According to PBE+D3(BJ), orthorhombic SiSe2 (space group Ibam) has a lattice constant a of 5.859 Å, a lattice constant b of 9.485 Å, a lattice constant c of 5.838 Å, a density of 3.809 g/cm³, a mean distance to the nearest neighbour of 2.295 Å and a mean distance from Se to its 2 nearest neighbours of 2.295 Å. In the lab, it shows a = 5.998 Å (structure determination, on the paper's own axes) and a density of 3.65 g/cm³.

At the r²SCAN level, an antimony substitutional on silicon (site 2 of 6) in rhombohedral ordered Sn0.2Ge0.2Si0.6 (space group R3m) (1 in 18) shows a lattice constant a of 4.080 Å, a lattice constant c of 49.60 Å, a mean distance from the doped site to its 4 nearest neighbours of 2.664 Å and a change in volume per atom of 1.987 %.